Hf3Pt2CuInSn2 (Imm2) / r²SCAN / shear modulus 71 GPa / Young's modulus 182 GPa
RbSiTe2 (Fmm2) / r²SCAN / shear modulus 6 GPa / Young's modulus 14 GPa
ZnReSbO7 (P-3) / r2SCAN+rVV10 / shear modulus 31 GPa / Young's modulus 79 GPa
Na2NbSbO6 (P21/c) / r²SCAN / shear modulus 104 GPa / Young's modulus 251 GPa
triclinic RhBi2 / r2SCAN+rVV10 / shear modulus 20 GPa / Young's modulus 52 GPa
La3Ti2N6 (I4/mmm) / r²SCAN / shear modulus 78 GPa / Young's modulus 201 GPa
BaPt (P63/mmc) / r2SCAN+rVV10 / shear modulus 20 GPa / Young's modulus 53 GPa
ZrIrAl5 (P4/mmm) / r²SCAN / shear modulus 79 GPa / Young's modulus 196 GPa
In2TeSe (R3m) / r2SCAN+rVV10 / shear modulus 14 GPa / Young's modulus 35 GPa
ThO(CO3) (P-62c) / r2SCAN+rVV10 / shear modulus 74 GPa / Young's modulus 193 GPa
CaPtO3 (Cmcm) / r²SCAN / shear modulus 81 GPa / Young's modulus 209 GPa
Si19C20 (P31m) / r²SCAN / shear modulus 205 GPa / Young's modulus 474 GPa
ScMnP (Cmcm) / r²SCAN / shear modulus 66 GPa / Young's modulus 159 GPa
W5Re2O22 (P-1) / r2SCAN+U+rVV10 / shear modulus 34 GPa / Young's modulus 80 GPa
Mg8Mo16O31N (Cm) / r2SCAN+U / shear modulus 44 GPa / Young's modulus 120 GPa
HfZrSi (P4/mbm) / r²SCAN / shear modulus 101 GPa / Young's modulus 245 GPa
TaMnGa4Al2 (P-4m2) / r²SCAN / shear modulus 59 GPa / Young's modulus 150 GPa
W2Ni15AlSb2 (R-3m) / r²SCAN / shear modulus 83 GPa / Young's modulus 221 GPa
zirconium molybdate (ZrMo2O8) (C2) / r2SCAN+rVV10 / shear modulus 50 GPa / Young's modulus 123 GPa
NaCa12Sn4SbTe18 (P4mm) / r²SCAN / shear modulus 24 GPa / Young's modulus 60 GPa
Ta6W5SnSb (P4mm) / GGA-PBEsol / shear modulus 62 GPa / Young's modulus 166 GPa
Li3Y4AgSe8 (R-3m) / r²SCAN / shear modulus 24 GPa / Young's modulus 62 GPa
Na2AgSb (Cmcm) / r2SCAN+rVV10 / shear modulus 17 GPa / Young's modulus 43 GPa
LiBaAlTe3 (Cmcm) / r²SCAN / shear modulus 13 GPa / Young's modulus 33 GPa
Y3AlO6 (Cmc21) / r2SCAN+rVV10 / shear modulus 72 GPa / Young's modulus 188 GPa
ordered Zr0.5Ti0.5O2 (P2/c) / r2SCAN+rVV10 / shear modulus 46 GPa / Young's modulus 129 GPa [observed: Zr0.5Ti0.5O2 (alloy, Pbcn): Young's modulus = 161 GPa (impulse excitation on ceramics of several porosities)]
Ca2MgSc2HfO8 (P21/c) / r²SCAN / shear modulus 90 GPa / Young's modulus 226 GPa
AgNiVO4 (P4122) / r2SCAN+rVV10 / shear modulus 47 GPa / Young's modulus 128 GPa
PtSnTe (Pca21) / r2SCAN+rVV10 / shear modulus 62 GPa / Young's modulus 157 GPa
Mg3Mn(BF4)8 (P2/m) / r2SCAN+rVV10 / shear modulus 12 GPa / Young's modulus 29 GPa
calcium peroxide (CaO2) (C2/c) / r²SCAN / shear modulus 47 GPa / Young's modulus 123 GPa
ordered PbZr0.2Ti0.8O3 (Cmm2) / r²SCAN / shear modulus 46 GPa / Young's modulus 117 GPa